At the DFT (PBEsol) level, K2AgGaF6 (Fm-3m) (at the lattice parameters of K2AgInF6) shows a lowest optical phonon at the zone centre (negative if imaginary) of -61.10 cm⁻¹.

At the DFT (PBE) level, IrNi3Si8 (R-3m) (+2.4% (0001) biaxial strain) shows a lattice constant a of 4.003 Å, a lattice constant c of 37.56 Å, a density of 5.669 g/cm³, a mean distance to the nearest neighbour of 2.372 Å, a shortest distance from Ir to its first shell of neighbours of 2.457 Å and a longest distance from Ir to its first shell of neighbours of 2.460 Å.

At the DFT (PBEsol) level, KNaTaNbO6 (Pmmm) (-2.4% biaxial strain in the (100) plane) (remark: doubtful) shows a hole mass (harmonic mean over directions) of 1.483 m_e.

According to PBE0, hafnium germanate (P-4m2) has a calculated smallest direct gap of 3.152 eV.

According to GW (G0W0@PBE), TiGeN2O (Cc) ([001], [100] shear strain component = +2.25%) has a calculated band gap of 4.3 eV.

According to DFT (LDA), ordered Cd0.5Zn0.5F2 (Cmmm) has a formation energy of -2.4 eV/atom.

At the DFT (PBEsol) level, ordered Mg0.375Zn0.625O (Pm) (Pm ordering, 54% unlike pairs) shows a calculated smallest direct gap of 1.568 eV.

At the DFT (PBEsol) level, LaMn2Li3 (P6/mmm) (-2.4% uniaxial strain along [1-100]) shows a mean transverse strain of 0.672 %.

According to DFT (r2SCAN), Cu5CoO4 (Aea2) has a largest spin moment on one atom of 2.630 μB.

At the DFT (LDA) level, TaIrO4 (Cmmm) shows a density of states within about 0.2 eV of the Fermi level of 0.267 states/eV per atom.

At the PET-OMat-S (machine-learned potential) level, CaSnO2 (P4mm) shows a volume of 19 Å³/atom.

According to DFT (r2SCAN), ZrNbF6 (Fm-3m) (at the lattice parameters of ZrVF6) has a density of states within about 0.2 eV of the Fermi level of 0.973 states/eV per atom.

At the DFT (LDA) level, TiAlNb5Ru7 (Amm2) (remark: doubtful: it includes the strain energy of another functional's geometry) shows a formation energy of -0.3 eV/atom.

According to rVV10, AlBAs2 (P-6m2) (remark: doubtful) has a lattice constant c of 7.689 Å.

According to rVV10, ordered Sn0.25Ge0.75Se (Pm) (remark: doubtful: it includes the strain energy of another functional's geometry) has a formation energy of -0.3 eV/atom.

According to SevenNet-l3i5 (machine-learned potential), Ni6Si2Ge (P-6) (remark: doubtful: it relaxed to a cell whose proportions differ from the given one's by over 8%) has a volume of 12 Å³/atom.

According to DFT (PBE), La4PdCuO8 (C2/m) has a volume of 15 Å³/atom.

At the DFT (PBE) level, antifluorite potassium hexabromorhenate (+1% (111) biaxial strain) (remark: not the ground state) shows a lattice constant a of 10.69 Å, a density of 4.040 g/cm³, a mean distance to the nearest neighbour of 2.801 Å, a shortest distance from K to its first shell of neighbours of 3.742 Å, a longest distance from K to its first shell of neighbours of 3.805 Å and a strain normal to the (111) plane of -0.694 %. Measurements on unstrained K2ReBr6 (J1_1 type, Fm-3m) find a density of 4.4 g/cm³ (X-ray density). Measurements on unstrained K2ReBr6 (K2PtCl6 type, Fm-3m) find a = 10.385 Å.

According to DFT (LDA), Ba3Sn2 (P43212) (+1% uniaxial strain along [001], other dimensions held) (remark: doubtful: the k-points may have missed a band edge, or a crossing of bands) has a calculated band gap of 0.5 eV.

According to rev-vdW-DF2, Ti4WC5 (R-3m) (-1% uniaxial deformation along [0001]) has a calculated band gap of 0.0 eV.

At the WC level, ordered HfW0.5Mo1.5N3 (P3m1) (3 GPa) shows a calculated band gap of 0.0 eV.

According to DFT (PBE), bcc iron (Im-3m) has a volume of 11 Å³/atom. Experimentally, it has a volume of 11.64 Å³/atom (10 K, diffraction).

According to hybrid DFT (HSE06), Li2MnN2 (P-3m1) has a calculated band gap of 2.2 eV.

At the PBE0 level, ordered Sc0.5Al0.5N (P3m1) (15 GPa) shows a calculated smallest direct gap of 4.162 eV.

At the MACE-MPA-0 (machine-learned potential) level, IrAg2CuAl2 (P-4m2) (8 GPa) shows a volume of 17 Å³/atom.

According to rev-vdW-DF2, Zr3Si3N8 (R3) (remark: doubtful: it includes the strain energy of another functional's geometry) has a formation energy of -1.3 eV/atom.

At the DFT (PBEsol) level, Mg4As2Te (P-6m2) shows a hole mass (harmonic mean over directions) of 0.536 m_e, an elastic constant C11 of 62.05 GPa, an elastic constant C12 of 43.09 GPa, an elastic constant C13 of 15.33 GPa and an elastic constant C33 of 64.99 GPa.

At the GW (G0W0@PBE) level, Ga2TeSe (P-6m2) (-2.4% uniaxial strain along [11-20]) shows a calculated smallest direct gap of 1.087 eV. As measured, GaTe0.5Se0.5 (alloy, monoclinic, C2/m) has a band gap of 1.8 eV (nanostructure, photoluminescence).

At the DFT (PBEsol) level, VTaO4 (I41md) (-1% (001) biaxial strain) shows a density of states within about 0.4 eV of the Fermi level of 0.356 states/eV per atom, a spin polarisation near the Fermi level of 93.14 %, a largest spin moment on one atom of 1.739 μB, an energy relative to the unstrained cell of 2.985 meV/atom and a mean in-plane stress, positive in tension of -4.083 GPa.

At the PBE+D3(BJ) level, WMoSe4 (P-6m2) (+2.25% biaxial strain in the (0001) plane) (remark: without LO-TO splitting) shows a highest zone-center phonon frequency of 343 cm-1.

At the DFT (r2SCAN) level, ordered KSn0.5Ge0.5Cl3 (Pm) shows a mean electron effective mass of 1.71 m_e.

At the DFT (PBEsol) level, 3C-SiC (F-43m) (-1% biaxial strain in the (111) plane) shows a lattice constant a of 4.333 Å, a density of 3.273 g/cm³, a mean distance to the nearest neighbour of 1.873 Å, a shortest distance from C to its first shell of neighbours of 1.873 Å, a longest distance from C to its first shell of neighbours of 1.885 Å and a strain normal to the (111) plane of 0.219 %. When unstrained SiC (3C, F-43m) is measured, the density is 3.2 g/cm³ (300 K). When unstrained SiC (β (cubic), F-43m) is measured, a = 4.36 Å.